Compound	Space group	System	experiment	Functional	Remark	Result
barium lanthanum hafnium oxide BaLaHf2O5	P4/mmm	-	-	MACE-MPA-0 (machine-learned potential)	-	mean atomic volume 15.3 Å^3/atom
ordered GaSe0.5S0.5	P3m1	-	-	r2SCANh	-	computed min. direct gap 2.344 eV
AlPS2TeSe	P1	1:1 superlattice	-	DFT (LDA)	-	mh* (harmonic average over directions) 0.778 m₀
intermetallic ZrCuIn2	P4/mmm	-	-	DFT-HSE06	-	formation energy from the elements -0.29 eV per atom
1T-TiS2	P-3m1	-	volume = 18.96 Å³/atom (diffraction)	GFN1-xTB (tight binding)	doubtful: it relaxed to a cell whose proportions differ from the given one's by over 8%	mean atomic volume 17.3 Å^3/atom
intermetallic BaCdCu2Zn	I-4m2	-	-	DFT-r2SCAN	-	density of electronic states g(E) within roughly 0.2 eV on either side of the Fermi level 0.472 states/eV per atom
AlNaPH	P63mc	at p = 7.5 GPa	-	r2SCAN+D3(BJ)	-	mean clamped-ion dielectric constant 5.548; direction-averaged n(0) 2.356; optical anisotropy Δn (ne − no) -0.336
ZrTiPd	P4/nmm	+1.6% biaxial strain in the (001) plane	-	DFT-HSE06	without LO-TO splitting	highest-frequency Γ mode without LO–TO splitting 296 cm⁻¹
yttrium germanide YGe3	Cmcm	-	-	rev-vdW-DF2	-	mean atomic volume 21.3 Å^3/atom
Bi3Sr6IBr2	C2/m	+1.5% (001) biaxial strain	-	MACE-MPA-0 (machine-learned potential)	-	mean atomic volume 41.1 Å^3/atom
InAl4N5	I-4	-	-	DFT-PBEsol	-	formation energy from the elements -1.19 eV per atom
antiperovskite SnCa3O	-	uniaxial strain ∥ [111]: -1.5%	-	rev-vdW-DF2	without LO-TO splitting	highest-frequency Γ mode without LO–TO splitting 337 cm⁻¹
HgZnCd2Be2S6	Cm	-	-	DFT-PBEsol	-	mh* (harmonic average over directions) 0.402 m₀; polycrystalline shear modulus in the Voigt-Reuss-Hill approximation 24.34 GPa; E_Hill 65.33 GPa; maximum zone-centre phonon frequency ω_max of the modelled cell 598.6 cm⁻¹; enthalpy of mixing ΔH_mix from the P3m1 end members BeCdHgS3 and BeCdZnS3 -0.267 meV per atom; Poisson's ratio νH in the Hill approximation 0.342
intermetallic BaAgGaSn2	I4mm	-	-	PET-OMat-S (machine-learned potential)	-	polycrystalline shear modulus in the Voigt-Reuss-Hill approximation 20.48 GPa; E_Hill 53.43 GPa; stiffness matrix element C11 60.03 GPa; stiffness matrix element C12 36.61 GPa; stiffness matrix element C13 36.34 GPa; stiffness matrix element C33 73.02 GPa
silver cadmium gallium telluride AgCd2GaTe4	I-42m	-	-	PET-OMAD-S (machine-learned potential)	-	min. optical phonon freq. at Γ (imag. as negative) 36.80 cm⁻¹
barium osmium bismuth oxide Ba2OsBiO6	R-3	at p = 6 GPa	-	AM05	not the ground state	magnetic moment 0.30 Bohr magnetons per atom
In4SnS3	I4/mmm	on the lattice of In4GeS3	-	DFT-r2SCAN	without LO-TO splitting	highest-frequency Γ mode without LO–TO splitting 220 cm⁻¹
cesium rubidium gold phosphide Cs3RbAu2P2	Pm	-	-	PET-MAD-S 1.6 (machine-learned potential)	-	polycrystalline shear modulus in the Voigt-Reuss-Hill approximation 6.78 GPa; E_Hill 18.14 GPa; Poisson's ratio νH in the Hill approximation 0.338; polycrystalline longitudinal elastic wave velocity vl 2.204 km s⁻¹; transverse wave speed cT in a polycrystalline solid 1.090 km s⁻¹; Debye temperature derived from elastic moduli 112.2 K
cesium iridium oxide CsIrO2	P-3m1	-	-	AK13	-	mean clamped-ion dielectric constant 6.096; direction-averaged n(0) 2.469; optical anisotropy Δn (ne − no) -0.282
K2NiF4-type calcium orthosilicate	-	-	-	TM	-	computed bandgap 4.30 eV
francium gold sulfide FrAu3S2	P-3m1	-	-	r2SCAN+SOC	-	formation energy from the elements -0.55 eV per atom
half-Heusler NbCoSb	-	-	-	MS1	-	density of electronic states g(E) within roughly 0.2 eV on either side of the Fermi level 1.258 states/eV per atom; mean Fermi velocity ⟨vF⟩ 2.539 10⁵ m/s
lithium magnesium iodide Li2MgI4	Cmmm	-	-	DFT-PBEsol	-	low-frequency dielectric constant 10.5
BeZn3S4	P-43m	-	-	mTASK	-	me* 0.40 m₀